DFT results

potassium tetrabromomercurate(II) [No. 12] was studied in DFT-r2SCAN, where its average volume per atom equals 34.2 Å³ per atom. cubic cadmium(II) telluride (+3% [110] uniaxial strain) was studied in PET-OMat-S (machine-learned potential), where its average volume per atom equals 36.7 Å³ per atom. In the lab, unstrained CdTe (F-43m) shows a volume of 34.01 Å³/atom (diffraction). Sn2SiC [P3m1] was studied in DFT-r2SCAN, where its calculated band gap equals 0.00 eV. Within vdW-DF-C09, W2OF8 [No. 12] (remark: doubtful: the cells may be in different spin or electronic states, so their differences needn't come from the stated change) is found to have a formation enthalpy of -2.59 eV/atom. NbFe2In [No. 225] was studied in DFT-HSE06, where its calculated lowest direct band-gap energy E_dir equals 1.695 eV. Within DFT-r2SCAN, Ir3InAl2 [No. 123] is found to have a bulk resistivity at room temperature of 5.3 μΩ cm. Mg2PtZn3 [No. 166] was studied in DFT-PBEsol, where its C33 equals 224.1 GPa, its C44 equals 70.05 GPa, its Hill-averaged Poisson ratio equals 0.249, its longitudinal sound velocity vl (polycrystalline) equals 4.924 km/s, its transverse wave speed cT in a polycrystalline solid equals 2.846 km/s and its Debye temperature from elastic constants equals 375.4 K. InAlSb2 [R3m] (-0.8% uniaxial strain along [11-20]) was studied in DFT-r2SCAN, where its lowest zone-center optical phonon frequency (negative if imaginary) equals 30.74 cm-1. Within OFR2, CaRh2TlSi [No. 107] (at a pressure of 5 GPa) is found to have a calculated band gap of 0.00 eV. NiAs-type AuSn (+0.5% [0001] uniaxial strain) was studied in DFT-HSE06 (remark: without LO-TO splitting), where its highest optical phonon frequency at Γ equals 149 cm-1. CdBe3S2Te2 [No. 6] was studied in LMBJ, where its me* equals 0.30 m0. ilmenite cadmium metastannate [No. 148] was studied in DFT-r2SCAN, where its formation enthalpy equals -1.64 eV/atom. CdHg3Zn2Se6 [No. 8] was studied in DFT (LDA) (remark: doubtful: it includes the strain energy of another functional's geometry), where its formation enthalpy equals -0.38 eV/atom. Within PET-MAD-S 1.6 (machine-learned potential), LaZnSi [Pmmm] is found to have an average volume per atom of 22.5 Å³ per atom. Within PET-OMat-S (machine-learned potential), Cd2SnSe3S [Cm] is found to have a VRH shear modulus G of 11.77 GPa, a Hill-averaged Young's modulus of 30.13 GPa, a maximum phonon frequency at Γ (simulation cell) of 308.6 cm-1, a formation energy referenced to the I-42m phases of Cd2SnSe4 and Cd2SnS4 of 1.614 meV/atom, a Hill-averaged Poisson ratio of 0.280 and a longitudinal sound velocity vl (polycrystalline) of 2.837 km/s. Within HSE12s, ZrRh2 [No. 227] is found to have a calculated band gap of 0.00 eV. Within r2SCAN+D3(BJ), TeSe3O8 [No. 40] (-3% [010] uniaxial strain) is found to have an E_strain of 1.257 meV/atom and a uniaxial normal stress (compression negative) of -0.915 GPa. HfTi2Fe2OsAl6 [No. 8] was studied in MACE-MPA-0 (machine-learned potential), where its transverse wave speed cT in a polycrystalline solid equals 2.490 km/s and its Debye temperature from elastic constants equals 342.9 K. B2AsN [No. 115] (biaxial ε∥ = +0.5%, (001) plane) was studied in GFN1-xTB (tight binding), where its E_strain equals 0.627 meV/atom and its average in-plane normal stress (+ tensile, − compressive) equals 2.123 GPa. magnesium selenide [No. 136] was studied in optB88-vdW (remark: without LO-TO splitting), where its highest optical phonon frequency at Γ equals 308 cm-1. Within WC, Mg2NiGa3 [No. 25] (remark: doubtful: it includes the strain energy of another functional's geometry) is found to have a formation enthalpy of -0.20 eV/atom. Within DFT-PBEsol, MgLa3Y2 [No. 123] is found to have an average volume per atom of 31.9 Å³ per atom. InGaAs2 [R3m] was studied in DFT-PBEsol (remark: without LO-TO splitting), where its highest optical phonon frequency at Γ equals 254 cm-1. TaW3 [No. 71] (biaxial ε∥ = +1%, (001) plane) was studied in DFT-r2SCAN, where its lowest zone-center optical phonon frequency (negative if imaginary) equals 154.0 cm-1. Within DFT-PBEsol, Cs2TaOBr3Cl2 [No. 42] is found to have an average volume per atom of 31.8 Å³ per atom. Within MS-PBEl, BaSrS2O8 [R-3] (on the lattice of BaSrSe2O8) is found to have a calculated band gap of 6.08 eV. Within DFT-HSE06, YMoGe [No. 129] (constrained to the YTaGe lattice) (remark: doubtful) is found to have a lowest zone-center optical phonon frequency (negative if imaginary) of 63.52 cm-1. Within DFT-r2SCAN, Mg2Y2CuAu3 [No. 107] is found to have an average volume per atom of 19.9 Å³ per atom. gallium sesquioxide [No. 60] ((100) plane strained biaxially by +2%, remaining dimensions unchanged) was studied in DFT-HSE06, where its calculated band gap equals 3.89 eV. Experiment gives unstrained Ga2O3 (β, C2/m) a band gap of 4.7 eV (approximate). Within r2SCAN-L, GaAl5P6 [No. 115] (at a pressure of 1 GPa) is found to have an average volume per atom of 20.1 Å³ per atom. Li2MgPbSe3S [No. 1] was studied in B3LYP, where its average volume per atom equals 26.5 Å³ per atom. Co3Pt3Ni2 [Fmmm] was studied in HSEsol, where its calculated band gap equals 0.00 eV.